We ran PET-OMat-S (machine-learned potential) on AlPt3 (#221) (remark: without LO-TO splitting) and found that its highest phonon wavenumber at q = 0 (without LO–TO splitting) is 205 cm^-1.
We ran r2SCAN on Al4GaInN6 (#8) and found that its theoretical lowest direct bandgap is 2.841 eV.
When spinel nickel(II) chromite (#227) (+3% biaxial strain parallel to (001)) is calculated with PBEsol, the net magnetic moment μ is 0.57 μB/atom. Measurements on unstrained NiCr2O4 (spinel, Fd-3m) find a saturation moment per atom of 0.0471 μB.
When Al3Ru3Ti2 (#115) (+1.6% biaxial strain parallel to (100)) is calculated with PET-OMat-S (machine-learned potential), the cell volume per atom is 14.8 Å^3/atom.
When Bi2In2AlAs (#187) (external pressure of 1 GPa) is calculated with LDA, the cell volume per atom is 31.4 Å^3/atom.
When Ge2ZrTiO6 (I4mm) is calculated with LDA, the cell volume per atom is 12.7 Å^3/atom.
We ran PBE on cesium thallium trichloride (#221) and found that its a is 5.583 Å, its ρ_calc is 4.232 g/cm³ and its average nearest-neighbor distance is 3.023 Å.
We ran r2SCAN on caesium nickel chloride (#194) and found that its maximum site-projected spin moment is 1.577 μ_B. Measurements on it find an ordered moment of 1.05 μB (for Ni, extrapolated to 0 K).
When ZrO2 (Pca21) (-1% biaxial strain in the (001) plane) is calculated with r2SCAN (remark: doubtful), the average electron effective mass is 1.26 m₀.
We ran PBEsol on Zr2N2O (#139) and found that its VRH shear modulus G is 38.66 GPa, its modulus of elasticity (Hill average) is 107.2 GPa, its Poisson's ratio from the Hill-averaged bulk and shear moduli is 0.386, its isotropic aggregate VP is 6.973 km/s, its transverse wave speed cT in a polycrystalline solid is 3.005 km/s and its elastic Debye temperature θD is 388.8 K.
When MnMo (#65) (ε_[100] = +0.5%, uniaxial) is calculated with PBEsol, the net magnetic moment μ is 0.67 μB/atom.
We ran optB88-vdW on TaZrN2 (P3m1) (at 3 GPa) and found that its D(E) averaged from about 0.2 eV below to about 0.2 eV above EF is 0.730 states/eV per atom and its average Fermi velocity is 2.864 10⁵ m/s.
When NiCo2Fe (#10) is calculated with EAM (force field), the lowest Γ-point phonon frequency excluding acoustic modes (imaginary reported as negative) is 112.7 cm^-1.
When AgNaO (#216) is calculated with LAK, the theoretical band gap is 0.00 eV.
We ran LDA on Ni3CoHf2Si4 (#21) (remark: doubtful: the smearing may have much effect on the result) and found that its D(E) averaged from about 0.2 eV below to about 0.2 eV above EF is 0.691 states/eV per atom and its maximum site-projected spin moment is 0.000 μ_B.
When a sheet of Bi2SSeTe is calculated with HSE06 (remark: doubtful), the electron affinity is 4.48 eV.
When PbB2SnO6 (#148) is calculated with r2SCAN, the cell volume per atom is 12.1 Å^3/atom.
We ran PET-MAD-S 1.6 (machine-learned potential) on SnPSe3 (#14) (ε_[100] = -2%, uniaxial) and found that its E(ε) − E(0) is 1.563 meV atom⁻¹ and its tension-positive uniaxial stress is -0.942 GPa.
When MoTaSe4 (#6) (at the lattice parameters of TaMoS4) is calculated with rev-vdW-DF2, the average nearest-neighbor distance is 2.523 Å and the mean distance d_avg of the 3 nearest atoms from the Se site is 2.532 Å.
When Co7GeSi (#156) (external pressure of 3 GPa) is calculated with PBE, the D(E) averaged from about 0.2 eV below to about 0.2 eV above EF is 1.105 states/eV per atom, the spin polarisation in the vicinity of the Fermi level is -59.06 % and the maximum site-projected spin moment is 1.531 μ_B.
We ran PBEsol on cadmium(II) telluride and found that its ρ_calc is 5.812 g/cm³, its average nearest-neighbor distance is 2.813 Å, its a is 6.497 Å and its mean distance d_avg of the 4 nearest atoms from the Cd site is 2.813 Å. As measured, it has a density of 5.86 g/cm³ (300 K) and a = 6.482 Å (zincblende, 298 K).
We ran WC on BiInBa2 (#38) (sheared by +3.6% between the [100] and [001] axes) and found that its theoretical band gap is 0.00 eV.
When Cu3AgO2 (#166) is calculated with SevenNet-0 (machine-learned potential), the lowest Γ-point phonon frequency excluding acoustic modes (imaginary reported as negative) is 77.08 cm^-1.
We ran MACE-MPA-0 (machine-learned potential) on MnW3 (#223) and found that its bulk modulus K is 125 GPa.
We ran PBEsol on AlGaN2 (#156) and found that its harmonic average of the effective mass of holes over crystal directions is 0.675 m₀.
When Al4Pt2W3 (#21) is calculated with PBE, the cell volume per atom is 15.4 Å^3/atom.
When KLuF4 (R-3m) is calculated with r2SCAN (remark: doubtful: it includes the strain energy of another functional's geometry), the ΔHf is -3.92 eV atom⁻¹.
When a sheet of WSeTe (uniaxial strain εxx = +2.25%, x ∥ shortest lattice vector) is calculated with CHGNet 0.3.0 (machine-learned potential), the E(ε) − E(0) is 2.763 meV atom⁻¹ and the 2D uniaxial stress σ (positive in tension) is 1.047 N/m.
We ran PBE on NiPdMnFe (#47) and found that its net magnetic moment μ is 1.86 μB/atom.
We ran MACE-MPA-0 (machine-learned potential) on niobium hemicarbide (#164) (+1% biaxial (0001) strain at constant perpendicular cell length) and found that its E(ε) − E(0) is 4.642 meV atom⁻¹ and its ⟨σ∥⟩ (tension positive) is 5.106 GPa.
We ran r2SCAN on MnZnLiF6 (#150) and found that its maximum site-projected spin moment is 3.770 μ_B.
We ran PBEsol on LiCuIn2Se4 (I-4) and found that its theoretical band gap is 0.43 eV. In the lab, LiCuIn2Se4 (alloy, I-42d) shows a band gap of 1.5 eV.